DFT results

## IrPtSn4 (#123)
GGA-PBEsol results
remark: without LO-TO splitting
highest phonon wavenumber at q = 0 (without LO–TO splitting): 183 cm⁻¹

## Sn3Ge2C (#119)
GGA-PBEsol results
remark: without LO-TO splitting
highest phonon wavenumber at q = 0 (without LO–TO splitting): 438 cm⁻¹

## BaSrZnB2O6 (#8)
GGA-PBEsol results
hole effective mass mh* harmonically averaged over directions: 1.221 m₀
Hill-averaged shear modulus GH: 38.91 GPa
Young's modulus E in the Hill approximation: 102.1 GPa
Poisson's ratio νH in the Hill approximation: 0.312
vL (polycrystal): 5.252 km s⁻¹

## As4S5 (#11), at 4 GPa
r2SCAN+D3(BJ) results
V/N: 22 Å³/atom
experiment: As4S5 (P21/m) at ambient pressure: volume 25.17 Å³/atom (diffraction)

## HfAuIn (Cmcm)
TM results
V/N: 21 Å³/atom

## Cu3AgIn (Cm)
HSE results
V/N: 15 Å³/atom

## RbBe2F5 (#5), shear strain of +4.5% between the [010] and [100] directions
r²SCAN results
total (electronic + ionic) dielectric constant: 5

## Pt4Au (#12)
optB88-vdW results
V/N: 16 Å³/atom